[r2SCAN+rVV10] GeSb2Te4 (R3m), +2% biaxial strain in the (0001) plane: strain energy per atom = 6.189 meV atom⁻¹, average in-plane normal stress (+ tensile, − compressive) = 1.530 GPa
[HSE06] tetragonal V₂ScLuO₈ (I4̄, tetragonal) (remark: doubtful): electron effective mass m* = 2.05 m₀
[PBEsol] rhombohedral Pt₃Co (R3̄m, rhombohedral): average volume per atom = 14.1 Å³ per atom; vs measured: Pt3Co (Pm-3m): volume 14.06 Å³/atom (diffraction)
[evGW0@PBEsol] wurtzite beryllium monoxide (P6₃mc, hexagonal): calculated band gap = 10.71 eV; vs measured: band gap 10.6 eV (wurtzite)
[r2SCAN0] tetragonal TiSi₄C₅ (I4̄m2, tetragonal): calculated lowest direct bandgap = 2.744 eV
[HSE06+BSE] rhombohedral Ag₂KSbCl₆ (R3̄, rhombohedral): lowest direct exciton binding energy = 1.001 eV, first bright exciton energy E_X = 3.208 eV, n(589 nm) with excitonic effects = 2.102
[GFN1-xTB (tight binding)] B2PAs (P-4m2), +0.75% biaxial strain in the (100) plane: strain energy per atom = 1.678 meV atom⁻¹, average in-plane normal stress (+ tensile, − compressive) = 2.822 GPa
[HSE06+BSE] Ca2LaTaO6 (R-3) (remark: doubtful): lowest direct exciton binding energy = 0.902 eV, first bright exciton energy E_X = 4.967 eV, n(589 nm) with excitonic effects = 2.120
[PBEsol] Zr3Ti3Sn2P (P-62m) (remark: doubtful): basal-plane resistivity due to electron-phonon scattering at room temperature = 106.6 μΩ·cm, phonon-limited resistivity along the c axis at room temperature = 22.30 μΩ·cm, λ_ep = 0.152, electron mean free path λ (300 K) = 8.555 nm
[r2SCAN] ZnMg3S3Se (R3m), +1% biaxial strain in the (11-20) plane: calculated lowest direct bandgap = 2.682 eV
[HSE06] monoclinic GaBiO₃ (Cm, monoclinic): lattice constant a = 5.265 angstrom, lattice parameter b = 5.232 angstrom, lattice parameter c = 4.789 angstrom, density ρ = 8.238 g/cm3, mean nearest-neighbour (NN) spacing = 1.946 angstrom, angle β between the conventional lattice vectors a and c = 93.42 deg
[r2SCAN] orthorhombic AlInBSb₃ (Pmn2₁, orthorhombic) (remark: without LO-TO splitting): highest phonon wavenumber at q = 0 (without LO–TO splitting) = 526 cm-1